First-principles data

KLaHf₂O₆ in No. 123 / PBEsol+D3(BJ)-ATM / calculated minimum direct band gap: 3.549 eV
Sn₂GeMgO₄, freestanding sheet, +0.8% uniaxial strain along the shortest lattice vector / HSE06@PBE / calculated minimum direct band gap: 3.303 eV
zirconium(IV) oxide in No. 61 / HSEsol / calculated minimum direct band gap: 5.409 eV; vs experimental value: ZrO2 (monoclinic, P21/c): smallest direct gap 5.3 eV (electron energy loss spectroscopy)
Ga₂B₂N₃P in No. 25, at 2 gigapascals / PBE0 / calculated minimum direct band gap: 3.626 eV